First-principles data

Zr4O (space group R-3), (2-1-16) surface | DFT-PBEsol | work function Φ 3.8 eV
(111)-oriented BaCuTe<sub>2</sub> surface (space group P4/nmm) | DFT (r2SCAN) | work function Φ 4.5 eV
(001)-oriented Pt<sub>5</sub>CdP surface (space group P4/mmm) | DFT (r2SCAN) | work function Φ 5.4 eV
(10-10)-oriented Ta<sub>2</sub>SiC surface (space group P6<sub>3</sub>/mmc) | DFT (r2SCAN) | work function Φ 4.0 eV
(111)-oriented RuSb surface (space group Pnma) | r2SCAN+rVV10 | work function Φ 4.5 eV
Ba3Zn3Ga2 (space group Cmcm), (010) surface | DFT (r2SCAN) | work function Φ 1.9 eV
(041)-oriented Hf<sub>2</sub>ZnAl<sub>5</sub> surface (space group Pbam) | DFT (r2SCAN) | work function Φ 4.5 eV
(100)-oriented ZrBe surface (space group Pm-3m) | DFT (r2SCAN) | work function Φ 4.2 eV
(11-20)-oriented Mn<sub>2</sub>Fe<sub>3</sub>Ge surface (space group P6<sub>3</sub>/mmc) | DFT (r2SCAN) | work function Φ 3.7 eV
(110)-oriented Ta<sub>2</sub>Nb<sub>3</sub> surface (space group I4/mmm) | DFT (r2SCAN) | work function Φ 4.7 eV
(101)-oriented Ca<sub>2</sub>Au<sub>3</sub>As surface (space group Fmmm) | DFT (r2SCAN) | work function Φ 3.2 eV
Y5Ni2Te2 (space group Cmcm), (041) surface, no spin | DFT (r2SCAN) | work function Φ 2.8 eV
(011)-oriented Ta<sub>3</sub>Ru<sub>4</sub>Cu surface (space group Pmmm) | DFT (r2SCAN) | work function Φ 4.0 eV
Sc4HgS2 (space group Cmcm), (130) surface | r2SCAN+rVV10 | work function Φ 3.5 eV
(210)-oriented Nb<sub>3</sub>Tc surface (space group P4/mmm) | DFT (r2SCAN) | work function Φ 3.9 eV
(131)-oriented NiPt<sub>5</sub> surface (space group Cmmm) | DFT (r2SCAN) | work function Φ 5.4 eV
(110)-oriented HfTa<sub>4</sub>As<sub>4</sub> surface (space group I4/m) | DFT (r2SCAN) | work function Φ 4.2 eV
(101)-oriented Ba<sub>3</sub>Nb<sub>5</sub>O<sub>15</sub> surface (space group P4/mbm) | DFT (r2SCAN) | work function Φ 2.9 eV
(041)-oriented MAB phase manganese aluminium boride surface (space group Cmmm) | DFT (r2SCAN) | work function Φ 4.6 eV
(010)-oriented orthorhombic iridium monosilicide surface | DFT (r2SCAN) | work function Φ 4.9 eV [observed: IrSi (Pnma): work function = 5.08 eV (photoemission in UHV)]
PdBi (space group P63/mmc), (21-30) surface | DFT (r2SCAN) | work function Φ 4.3 eV
(150)-oriented Sc<sub>2</sub>ZnN surface (space group Cmcm) | DFT (r2SCAN) | work function Φ 3.1 eV
PdSe (palladium monoselenide) (space group P4<sub>2</sub>/m), (110) slab | r2SCAN+rVV10 | work function Φ 5.5 eV
(112)-oriented TiPd<sub>5</sub>Si surface (space group P4/mmm) | DFT (r2SCAN) | work function Φ 5.0 eV
(001)-oriented α-BaAl<sub>2</sub>Ge<sub>2</sub> surface | DFT (r2SCAN) | work function Φ 2.9 eV
(101)-oriented Y<sub>3</sub>PtGe<sub>2</sub> surface (space group Pnma) | DFT (r2SCAN) | work function Φ 3.0 eV
(101)-oriented Sc<sub>6</sub>ZnTe<sub>2</sub> surface (space group Pnma) | r2SCAN+rVV10 | work function Φ 3.4 eV
Ta2Cr2C3 (space group R-3m), (10-17) surface | DFT (r2SCAN) | work function Φ 3.9 eV
(041)-oriented Fe<sub>2</sub>Co<sub>5</sub>Ga surface (space group Pbam) | DFT (r2SCAN) | work function Φ 4.9 eV
(100)-oriented Sr<sub>2</sub>FeIrO<sub>6</sub> surface (space group P-1) | DFT (r2SCAN) | work function Φ 3.5 eV
(010)-oriented LaMg<sub>2</sub>Pd surface (space group Cmcm) | DFT (r2SCAN) | work function Φ 2.7 eV
SrAu2In2 (space group Pnma), (012) surface | DFT (r2SCAN) | work function Φ 3.5 eV